Within r2SCAN, rhombohedral Ni-Cu compound Ni3Cu2 (space group R-3m) is found to have a C11 of 331 GPa, a C12 of 124 GPa, a C13 of 122 GPa, a C33 of 347 GPa, a C44 of 66.6 GPa and a C14 of -35.2 GPa. Within r²SCAN+rVV10, C12H11ClN4O4 (space group P-1) is found to have an average electron effective mass of 5.00 m0. tetragonal CoPd5As (cobalt palladium arsenide) (space group P4/mmm) was studied in r2SCAN, where its main component V_zz of the EFG tensor at Co equals -2.12 ×10²¹ V/m², its cobalt electric field gradient (EFG) asymmetry parameter equals 0.00, its Co quadrupolar coupling magnitude equals 21.5 MHz, its max. NQR freq. (Co) equals 4.61 MHz, its main component V_zz of the EFG tensor at As equals 0.72 ×10²¹ V/m² and its arsenic electric field gradient (EFG) asymmetry parameter equals 0.00. ScHfZr4Si4 (space group P4/m) was studied in r2SCAN, where its enthalpy of formation equals -0.9 eV atom⁻¹. Within r²SCAN+rVV10, monoclinic C4H8F2O6Pb2S2 (space group C2/c) is found to have a C 2p electron count per atom (filled states) of 3.2, a band center ε_2p − E_VBM of occupied C states of -4.53 eV, an O 2p electron count per atom (filled states) of 4.8, a band center ε_2p − E_VBM of occupied O states of -2.91 eV, a S 3p electron count per atom (filled states) of 1.5 and a band center ε_3p − E_VBM of occupied S states of -6.23 eV. monoclinic CsSrSbSe4 (space group P21/m) was studied in r²SCAN+rVV10, where its main component V_zz of the EFG tensor at Cs equals 4.86 ×10²¹ V/m², its cesium electric field gradient (EFG) asymmetry parameter equals 0.48, its Cs quadrupolar coupling magnitude equals 0.403 MHz, its max. NQR freq. (Cs) equals 0.084 MHz, its main component V_zz of the EFG tensor at Sr equals 3.19 ×10²¹ V/m² and its strontium electric field gradient (EFG) asymmetry parameter equals 0.92. Within r²SCAN+rVV10, monoclinic FeTaTe2 (iron tantalum telluride) (space group P21/c) is found to have a C46 of -18.3 GPa. cubic Mn3SeS3 (space group I-43m) was studied in r2SCAN, where its shortest Mn–S distance equals 2.45 angstrom and its shortest Mn–Se distance equals 2.50 angstrom. K2Ca(SO4)2·H2O (space group P21/m) was studied in r²SCAN shifted to the HSE06 gap, where its refractive index n for 589 nm light polarised at 5° to the c axis equals 1.56, its n_b(589 nm) equals 1.56 and its refractive index at 589 nm nearly parallel to a* equals 1.57. monoclinic Hf2Zr2C3 (hafnium zirconium carbide) (space group C2/m) was studied in r2SCAN, where its C44 equals 142 GPa, its C55 equals 128 GPa, its C66 equals 136 GPa, its C15 equals 17.3 GPa, its C25 equals -1.5 GPa and its C35 equals 15.2 GPa. Within r2SCAN, tetragonal BaPdCuP2 (barium palladium copper phosphide) (space group I-4m2) is found to have a P–P nearest-neighbor distance of 2.39 angstrom, a shortest Cu–P distance of 2.51 angstrom, a shortest Pd–P distance of 2.51 angstrom and a shortest Ba–P distance of 3.29 angstrom. Fr2PS5 (space group P-1) was studied in r²SCAN+rVV10, where its average atomic basin volume of francium from Bader analysis equals 42.7 Å^3, its average atomic basin volume of phosphorus from Bader analysis equals 10.4 Å^3 and its average atomic basin volume of sulfur from Bader analysis equals 31.6 Å^3. Within r²SCAN with spin–orbit coupling, monoclinic Ba3Sb2O6 (space group C2/m) is found to have a magnitude of the valence-band spin splitting of 0.00 meV, a coefficient α of the SOC-induced valence-band spin splitting of 0.00 eV Å, a conduction band spin-splitting energy of 0.00 meV and a conduction-band spin-splitting coefficient α of 0.00 eV Å. Pd6AuIn5 (space group Immm) was studied in r2SCAN, where its bare Drude plasma energy equals 7.09 eV, its minimum unscreened plasma energy over polarizations equals 6.90 eV, its lowest bulk plasmon energy equals 11.32 eV, its −Re(ε)/Im(ε) at a wavelength of 633 nm equals 1.3, its percentage of solar radiation absorbed by an opaque slab equals 28 % and its visible transmittance T_vis at a film thickness of 10 nm equals 56 %. Experimentally, UMn2Ge2 (I4/mmm) has a volume of 17.12 Å³/atom (diffraction). Within r2SCAN, tetragonal UMn2Ge2 (uranium manganese germanide) (space group I4/mmm) is found to have a cell volume per atom of 18 Å³ per atom. Within r2SCAN, RhO(OH) (space group Pmn21) is found to have an E above hull of 0.0 meV/atom, an E_coh of 4.39 eV atom⁻¹ and a density of 6.83 g/cc.